| compound | symmetry | lab value | method | result |
|---|---|---|---|---|
| Ba1 Bi2 O9 Ta2 | Fmm2, no. 42 | - | hybrid DFT (HSE06) | density 8.74 g/cc; decomposition energy (negative if stable) 9 meV atom⁻¹ |
| MgAgAs-type ScAuSn | - | volume = 22.04 Å³/atom (diffraction) | DFT (r2SCAN) | volume per atom 22.5 Å3/atom |
| Al4 Li8 Sr1 | I4/mmm, no. 139 | - | DFT (r2SCAN) | G-modulus 20 GPa; Young's modulus 49 GPa |
| Hf5 N6 Sc1 | C2/m, no. 12 | - | phonons alone in r2SCAN, at 300 K | electron λ_mfp (300 K, r2SCAN) 5.6 nm |